C6H8N4O4 (Cc): calculated and measured properties

### Volume
| source | value | notes |
|---|---|---|
| r²SCAN+rVV10 | 8.68 Å³/atom | calculated |
| lab | 9.28 Å³/atom | 290 K, diffraction |